Simulation summary

r²SCAN gives Sc3InGa2N6 (space group P2/m) a CBM effective mass of 0.35 m_e.
HSE06@PBE predicts that the (11-20) surface of InGaAlN3 (space group P3m1) (t_film = 8.2 Å) has an electron affinity χ of 4.21 eV.
When SrSe (Fm-3m) is measured, the smallest direct gap is 4.47 eV (single crystal, optical spectra). HSE06@PBE gives rock-salt SrSe (space group Fm-3m) a theoretical lowest direct bandgap of 3.724 eV.
GGA-PBEsol predicts that a neutral Ni vacancy (site 2 of 2) in CoNi3Si8 (space group Pmmm) (24-atom cell) has a mean radial shift ⟨Δr⟩ of the defect's first neighbours (negative if inward) of -0.122 Å and a max. displacement of host atoms of 0.144 Å.